Computed values

| Compound | Space group | Method | Total magnetic moment per atom [μB/atom] | experiment |
|---|---|---|---|---|
| NaPF6 (sodium hexafluorophosphate) | F-43m, no. 216 | PBE0 | 0.0 | - |
| CuO | P42/mmc | DFT-PBEsol | 0.0 | - |
| BeYB4 | Pbam, no. 55 | DFT (r2SCAN) | 0.0 | - |
| Ag5Li7Sb4 | P-43m, no. 215 | DFT-PBE | 0.0 | - |
| GeH2F2 | Fmm2 | rev-vdW-DF2 | 0.0 | - |
| UGe2 (uranium digermanide) | P2_1/m, no. 11 | DFT (r2SCAN) | 0.0 | UGe2 (orthorhombic, ferromagnetic, Cmmm): saturation moment per atom = 0.4667 μB |
| g-C3N4 | P-6m2 | r²SCAN+rVV10 | 0.0 | - |
| URuP | Pnma | DFT (r2SCAN) | 0.0 | - |